| Formula | Symmetry | Case | Functional | Remark | Calculated band gap Eg [eV] | experiment |
|---|---|---|---|---|---|---|
| Mg2CdS2Se | R3m | pressure: 8 GPa | DFT (PBEsol) | - | 1.80 | - |
| HCl phase III | - | pressure: 1 GPa | DD-r2SCANH | - | 9.73 | - |
| SrTe | P63/mmc | pressure: 1.5 GPa | hybrid DFT (HSE06) | - | 2.54 | SrTe (Fm-3m) at ambient pressure: smallest direct gap = 3.6 eV (optical spectroscopy) |
| RhGaF6 | R-3 | in the unit cell of InRhF6 | DFT (r2SCAN) | - | 1.82 | - |
| ordered Ga0.5Al0.5N | P-4m2 | - | r2SCANh | - | 3.98 | - |
| Ru2Ta | P-6m2 | - | hybrid DFT (HSE06) | - | 0.00 | - |
| Sc5In3N8 | R-3m | - | hybrid DFT (HSE06) | - | 2.20 | - |
| Al5Cu | C2/m | - | HSE12s | - | 0.00 | - |
| ZrBi2O5 | Cmc21 | in the unit cell of Bi2TiO5 | hybrid DFT (HSE06) | - | 3.74 | - |
| Ga2Al4Ca3 | P-62m | - | HISS | - | 0.00 | - |
| In3Zn3Ag3Ti2Zr | Cmm2 | - | hybrid DFT (HSE06) | - | 0.00 | - |
| CdMgRb2F6 | Fm-3m | +1.5% biaxial strain parallel to (001) | optB88-vdW | - | 5.13 | - |
| AlCuMg2Se4 | I-42m | +1.5% biaxial strain parallel to (100) | hybrid DFT (HSE06) | - | 2.68 | - |
| NdRuAsO | P4/nmm | - | PBEsol+DMFT | 4f levels left out | 0.00 | - |
| Mo2Sc4AsTe | Cmmm | - | hybrid DFT (HSE06) | - | 0.00 | - |
| Pt2ZrS2Te4 | P3m1 | pressure: 1.5 GPa | hybrid DFT (HSE06) | - | 0.00 | - |
| Ga2CuZr | P4/nmm | - | hybrid DFT (HSE06) | - | 0.00 | - |
| ZnBe3Se4 | P-43m | - | DD-r2SCANH | - | 4.00 | - |
| In | R-3m | - | hybrid DFT (HSE06) | - | 0.00 | In (I4/mmm): band gap = 0 eV (a metal, no gap) |
| W3HfC2As2 | P3m1 | - | r2SCAN+rVV10 | - | 0.00 | - |
| YLa2F3At6 | Cm | - | HISS | - | 3.30 | - |
| Cu3Pd | P63/mmc | - | hybrid DFT (HSE06) | - | 0.00 | Cu3Pd (Fm-3m): band gap = 0 eV (a metal, no gap) |
| Mn4BC | I422 | - | hybrid DFT (HSE06) | - | 0.00 | - |
| AlNbO4 | Pnc2 | - | HISS | - | 5.63 | - |